stannite SnCdAg2Se4
functional: SevenNet-l3i5 (machine-learned potential)
atomic volume: 29 Å³/atom

rhombohedral ordered Si0.5Ge0.25Sn0.25 (R3m)
functional: r2SCAN-L
atomic volume: 24 Å³/atom

orthorhombic CaBa3SbTe2Cl (Immm)
functional: mBEEF
atomic volume: 40 Å³/atom

MgZn5S3Se3 (P3m1)
functional: r2SCAN-L
atomic volume: 22 Å³/atom

tetragonal AuRhHf2 (P4/mmm)
functional: r2SCAN+SOC
atomic volume: 18 Å³/atom

orthorhombic ordered Cd0.5Hg0.5S (Pmc21)
functional: r2SCAN+rVV10
atomic volume: 25 Å³/atom

15R-ZnS (R3m)
functional: LDA
atomic volume: 19 Å³/atom
expt.: volume 19.85 Å³/atom (15-layer polytype, diffraction)

hexagonal InSH (P-6m2)
functional: HISS
atomic volume: 14 Å³/atom

full-Heusler AuBa2Sb
functional: PBEsol+D3(BJ)
atomic volume: 32 Å³/atom

trigonal KGeP (P3m1)
functional: GGA-PBEsol
atomic volume: 25 Å³/atom

AcCuF6 (C2/m), at 5 GPa
functional: SevenNet-0 (machine-learned potential)
atomic volume: 12 Å³/atom

Zr2Pd4HgAu (Cmmm)
functional: rev-vdW-DF2
atomic volume: 17 Å³/atom

monoclinic ScO2 (C2/m), +3% [100] uniaxial strain
functional: GGA-PBEsol
atomic volume: 10 Å³/atom

Ta2GaGe (R3m)
functional: rev-vdW-DF2
atomic volume: 17 Å³/atom

monoclinic Br2ICl (C2/m)
functional: rVV10
remark: doubtful: it relaxed to a cell whose proportions differ from the given one's by over 8%
atomic volume: 32 Å³/atom

tetragonal ordered Ru2Ge0.5Si0.5 (P4/mmm)
functional: r²SCAN
atomic volume: 15 Å³/atom

monoclinic WTiVSi6 (P2)
functional: GGA-PBEsol
atomic volume: 13 Å³/atom

orthorhombic PdCs2Se2 (Immm)
functional: r2SCAN+D3(BJ)-ATM
atomic volume: 32 Å³/atom

hexagonal CaH2, relaxed from Cmcm
functional: r²SCAN
atomic volume: 11 Å³/atom
expt.: CaH2 (Pnma): volume 12.25 Å³/atom (150 K, diffraction)

Pb4SeTe3 (P4/mmm), -1.5% biaxial strain in the (110) plane
functional: HSE
atomic volume: 32 Å³/atom

orthorhombic Ga3NiLa4 (Pmm2)
functional: r2SCAN+rVV10
atomic volume: 26 Å³/atom

tetragonal ordered ScTe0.5Se1.5 (P-4m2)
functional: SevenNet-0 (machine-learned potential)
atomic volume: 23 Å³/atom

orthorhombic Al2In3As4Sb (Imm2)
functional: GGA-PBEsol
atomic volume: 27 Å³/atom

trigonal V2HfBaO8 (P-3m1), (10-10) plane strained biaxially by +1%
functional: BEEF-vdW
atomic volume: 17 Å³/atom